Calculated properties

Compound, Space group, Case, Method, Remark, Result, lab value
HfGeO₄ (hafnium germanate), Pc, -, DFT (PBEsol), -, cell volume per atom 10 Å³/atom, HfGeO4 (I41/a): volume 10.34 Å³/atom (diffraction)
IrCu, P6̄m2, "+2.25% (0001) biaxial strain, out-of-plane dimension fixed", DFT (PBE), doubtful, avg. in-plane stress (+ = tension) 11.88 GPa, -
fluorite-type lanthanum dihydride, -, -0.75% [001] uniaxial strain, DFT (PBEsol), -, cell volume per atom 15 Å³/atom, unstrained LaH2 (Fm-3m): volume 15.09 Å³/atom (diffraction)
CuAg3O2, R-3m, -, DFT (PBE), -, formation energy -0.2 eV atom⁻¹, -
Bi₃Sb₃Se₂STe₆, -, 2D sheet, DFT (PBE), -, calculated minimum vertical band gap 1.164 eV, -
YGa₂InN₄, P2/m, -, DFT (PBE), -, cell volume per atom 12 Å³/atom, -
YbMg₂Sb₂, P3̄m1, biaxially strained by +0.75% in the (0001) plane, DFT (PBEsol), -, cell parameter a 4.659 angstrom; c lattice constant 7.370 angstrom; crystallographic density D_x 5.575 g/cm³; mean distance to the closest neighbouring atom 2.924 angstrom; shortest Mg nearest-neighbour distance 2.852 angstrom; distance from Mg to its farthest first-shell neighbor 2.915 angstrom, "unstrained YbMg2Sb2 (P-3m1): a = 4.65, c = 7.54 Å (diffraction)"
LiMg₂Sn, Cm, -, PET-MAD-S 1.6 (machine-learned potential), doubtful: it relaxed to a cell whose proportions differ from the given one's by over 8%, cell volume per atom 22 Å³/atom, -